hexagonal calcium tin oxide (Ca$_{3}$SnO$_{2}$) (P6$_{3}$/mmc, no. 194) / r²SCAN / V/N 18.4 Å3/atom
triclinic (C$_{2}$H$_{6}$)(CH$_{4}$)(HCl)$_{2}$(PBrF$_{2}$) (P$\bar{1}$, no. 2) / the Bethe-Salpeter equation (on r2SCAN's bands) / lowest singlet exciton binding energy from the Bethe–Salpeter equation 2.950 eV / singlet–triplet exchange splitting of the lowest exciton 1593.9 meV / energy spacing from the lowest singlet exciton (S$_{1}$) to the first nondark one 0.000 meV
Li2SnS3 (C2/m), (10-1) surface / r2SCAN+rVV10 / VBM depth below vacuum 6.09 eV
BeSi2C2 (P3m1) / r²SCAN / incompressibility 173 GPa
tetragonal titanium niobium oxide (TiNb$_{4}$O$_{5}$) (P4/mmm, no. 123) / r²SCAN / E$_{form}$ -2.33 eV/atom
hexagonal TaSi$_{2}$N$_{4}$ (P6$_{3}$/mmc, no. 194) / r²SCAN / E$_{form}$ -1.19 eV/atom
orthorhombic bismuth nickel oxide (BiNiO$_{3}$) (P2$_{1}$2$_{1}$2$_{1}$, no. 19) / r2SCAN+U / maximum local magnetic moment 1.69 Bohr magnetons / magnetization 0.00 T / energy advantage of parallel spin alignment over the best alternative arrangement -14 meV per magnetic atom [lab value: BiNiO3 (P-1): ordered moment 1.76 μB (for Ni, 5 K, neutron powder diffraction)]
rhombohedral scandium titanium nitride (ScTiN$_{2}$) (R$\bar{3}$m, no. 166) / r2SCAN+rVV10, from the optical spectrum / intraband plasma frequency 5.78 eV
orthorhombic cobalt iron sulfide (CoFe$_{2}$S$_{3}$) (Imm2, no. 44) / r2SCAN with the gap of HSE06, with independent particles / film extinction coefficient at 193 nm 0.69 / refractive index n of the film at 193 nm 1.59
monoclinic Al$_{2}$Ge$_{2}$O$_{7}$ (C2/c, no. 15) / r²SCAN / magnetic moment 0.00 μB/atom
monoclinic Y$_{3}$O$_{4}$F (Cc, no. 9) / r²SCAN / V/N 14.5 Å3/atom
monoclinic zirconium nitride (Zr$_{6}$N$_{5}$) (C2/m, no. 12) / r²SCAN / E$_{form}$ -1.80 eV/atom
θ-Al$_{2}$O$_{3}$ / G0W0@r2SCAN, with spin-orbit coupling where it matters, at 300 K / hole DOS effective mass (G0W0) 3.37 m0
orthorhombic scandium titanium nitride (ScTi$_{4}$N$_{5}$) (Immm, no. 71) / phonons alone in r2SCAN, at 300 K / electronic mean free path ℓ at T = 300 K from r²SCAN, with any spin–orbit coupling correction included 3.9 nm / phonon-limited electrical resistivity at 300 K 24.12 micro-ohm cm
rhombohedral lithium gallium tin phosphide (LiGa$_{3}$SnP$_{4}$) (R3m, no. 160) / r2SCAN+rVV10 / r2SCAN phonon thermal conductivity in the a direction at 300 K from Boltzmann transport theory 21.89 W m-1 K-1 / BTE-calculated b-direction phonon thermal conductivity κ$_{ph}$ at 300 K in r2SCAN 21.89 W m-1 K-1 / κ$_{L}$ along c at 300 K (r2SCAN-BTE) 4.13 W m-1 K-1 / MFP below which phonons contribute 50% of κ$_{lat}$ at 300 K (r²SCAN, BTE) 121.0 nm / Tr(κ$_{L}$)/3 of the isotopically pure material at 300 K (BTE, r2SCAN functional) 17.02 W m-1 K-1 / Γ$_{4ph}$/Γ$_{total}$ of heat-carrying phonons at 300 K (r2SCAN, BTE) 9.4 %
orthorhombic gallium arsenide (GaAs$_{5}$) (Pbam, no. 55) / r2SCAN+rVV10 / computed energy band gap 0.16 eV
cubic Au$_{3}$Ge$_{2}$Si$_{3}$P$_{6}$ (I$\bar{4}$3m, no. 217), temperature: 300 / Boltzmann equation in the hybrid HSE06 / average lattice thermal conductivity at 300 K (HSE06) 0.49 W m-1 K-1 / smallest principal value of the HSE06 BTE lattice thermal conductivity tensor at 300 K 0.49 W m-1 K-1 / κ$_{L}$,max/κ$_{L}$,min at 300 K (HSE06, BTE) 1.00 / mean phonon Γ/ω (HSE06, 300 K) 7.7 % / coherence (tunnelling) conductivity normalised to total κ$_{L}$ at 300 K (HSE06 + BTE) 46.46 %
tetragonal Cd$_{2}$SiTe$_{4}$ (I$\bar{4}$, no. 82) / r2SCAN+rVV10 / theoretical density 5.61 g cm⁻³ / formation energy ΔE$_{cp}$ relative to the most competing phases 0 meV atom⁻¹ / E$_{coh}$ per atom 2.83 eV/atom
PbCu6O8 (Fm-3m), temperature: 300, grain: 50 / r2SCAN+U / 4-phonon to total scattering rate ratio τ$_{4ph}$⁻¹/τ$_{tot}$⁻¹ for heat-carrying modes (phonon BTE, r2SCAN+U, 300 K) 4.0 % / MFP above which phonons contribute half of κ$_{L}$ at 300 K from the Boltzmann transport equation with r²SCAN+U 116.3 nm / κ$_{L}$/κ$_{L}$,bulk for 50 nm grains at 300 K (r2SCAN+U) 37 %
Na6LiSc14As7S14 (R-3) / r²SCAN / G 39 GPa / E-modulus 96 GPa
rhombohedral Sn$_{4}$As$_{3}$Se (R$\bar{3}$m, no. 166) / r²SCAN / magnetic moment 0.00 μB/atom
tetragonal Zr-Ti-Nb-In compound ZrTi$_{2}$Nb$_{4}$In (P4/mmm, no. 123) / r²SCAN / theoretical density 7.45 g cm⁻³ / formation energy ΔE$_{cp}$ relative to the most competing phases 31 meV atom⁻¹ / E$_{coh}$ per atom 5.48 eV/atom / density of states at the Fermi energy 1.14 per eV per atom
orthorhombic TiRhPt$_{6}$BeSi (Imm2, no. 44), (116) surface plane / r²SCAN / specific surface energy 2.01 J/m²
rhombohedral Fe$_{2}$Co$_{3}$NiGaSi (R3m, no. 160) / r²SCAN / E$_{form}$ -0.32 eV/atom
orthorhombic InGe$_{2}$As (Pmn2$_{1}$, no. 31) / r2SCAN+rVV10 / V/N 25.3 Å3/atom
hexagonal HgGa$_{2}$Si$_{4}$Se$_{2}$ (P6$_{3}$/mmc, no. 194) / r2SCAN+rVV10 / magnetic moment 0.00 μB/atom
hexagonal magnesium gold oxide (MgAu$_{2}$O$_{3}$) (P6$_{3}$22, no. 182), (11$\bar{2}$0) surface plane / r²SCAN / specific surface energy 0.79 J/m²
trigonal In$_{2}$PTe (P$\bar{3}$m1, no. 164) / r2SCAN+rVV10 / incompressibility 33 GPa
tetragonal lithium zinc nitride (LiZn$_{5}$N$_{4}$) (P$\bar{4}$2m, no. 111), wavelength: 633, thickness: 10 / r2SCAN, from the optical spectrum / intraband plasma frequency 3.09 eV
orthorhombic strontium copper scandium telluride (SrCuScTe$_{3}$) (Cmcm, no. 63) / r2SCAN+rVV10 / G 22 GPa / E-modulus 58 GPa
tetragonal praseodymium neodymium telluride (PrNdTe$_{2}$) (P4/mmm, no. 123) / r2SCAN+rVV10 (remark: 4f moments left out) / magnetic moment 0.00 μB/atom
cubic Ti-Au-Al compound TiAuAl (F$\bar{4}$3m, no. 216), carriers: holes / PBEsol, with the gap widened to HSE06's / optical dielectric constant ε$_{∞}$ with the gap opened to match HSE06 20.9 / static relative permittivity ε$_{r}$ with the bandgap opened to match HSE06 25.2